Task: estimate the r²SCAN0 result for MgSiO3 (Pbcn).
Answer: enthalpy of formation -3.12 eV per atom
In experiments on it, the formation enthalpy is -3.2011 eV/atom (Pbcn, 298 K).

Task: estimate the HSE result for Na₂SnCl₆ (sodium hexachlorostannate) (Pnnm).
Answer: net magnetic moment μ 0.00 Bohr magnetons per atom

Task: estimate the r²SCAN result for perovskite gadolinium scandate.
Answer: V/N 12.5 Å^3/atom
Experimentally, it has a volume of 12.47 Å³/atom (diffraction).

Task: estimate the HSE result for Ag₂CdSiTe₄ (I4̄2m).
Answer: computed direct band gap 1.11 eV

Task: estimate the r²SCAN+U result for SrCo₂(AsO₄)₂ (P1̄) (remark: without scattering by spins).
Answer: lattice thermal conductivity along the a axis at 300 K from the Boltzmann transport equation with r2SCAN+U 1.57 W/(m K), b-axis κL at 300 K from the phonon BTE with r2SCAN+U 1.20 W/(m K), c-axis lattice thermal conductivity at 300 K from the Boltzmann transport equation with r2SCAN+U 1.35 W/(m K), largest eigenvalue of κ_lat (r2SCAN+U, phonon BTE, T = 300 K) 1.62 W/(m K) and κl,avg (300 K, isotopically pure, BTE, r²SCAN+U) 1.34 W/(m K)

Task: estimate the MPB, on r²SCAN with the gap of HSE06 result for TlNbB2O6 (Pna21).
Answer: min. wavelength for anomalous dispersion (negative β2) in a waveguide 713 nm

Q: What does Meep, on r²SCAN+rVV10 give for Ta₃Ni₇ (P1̄)?
A: The WGP ER (λ = 193 nm) is 17.0 dB and the 193 nm transmittance as a wire-grid polarizer is 33 %.

Task: estimate the r²SCAN result for Pd₅Ga₂Ge (Pbam).
Answer: enthalpy of formation -0.56 eV per atom

Task: estimate the r²SCAN result for a (401̄)-oriented Fe₇Ni₃ surface (C2/m).
Answer: E_surf 2.35 J/m2

Q: What does r²SCAN give for Er₅Ni₂Sb (I4/mcm) (treated as non-magnetic)?
A: The crystallographic density Dx is 9.60 g/cm3 and the total DOS at the Fermi energy is 0.766 per eV per atom.

Task: estimate the derived from AMSET without the carriers' screening of phonons (r²SCAN's bands fitted to HSE06's, with spin-orbit coupling), and from the phonons' Boltzmann equation (r²SCAN) result for MgZn3Te4 (I-42m).
Answer: maximum p-type thermoelectric figure of merit at 900 K (κL scaled from 300 K) 0.357

Task: estimate the r²SCAN result for L21 TmAg₂In.
Answer: V/N 20.4 Å^3/atom
In the lab, it shows a volume of 20.24 Å³/atom (diffraction).

Q: What does HSE give for TmCu3S3 (R-3) (remark: 4f levels left out)?
A: The computed direct band gap is 2.53 eV and the computed Eg (with SOC) is 2.51 eV.

Task: estimate the HSE result for ordered Mg₀.₂₅Cd₀.₅Zn₀.₂₅Se (I4̄).
Answer: computed direct band gap 2.19 eV and computed Eg (with SOC) 2.06 eV

Q: What does r²SCAN+rVV10 give for CeCd(PO₄)₂ (I4̄m2)?
A: The crystallographic density Dx is 5.05 g/cm3, the formation energy ΔEcp relative to the most competing phases is -39 meV per atom and the crystal binding energy relative to isolated atoms is 5.66 eV per atom.

Q: What does r²SCAN+U give for Mg₅VO₆ (C2/m) (remark: without LO-TO splitting)?
A: The highest phonon wavenumber at q = 0 (without LO–TO splitting) is 586 cm⁻¹.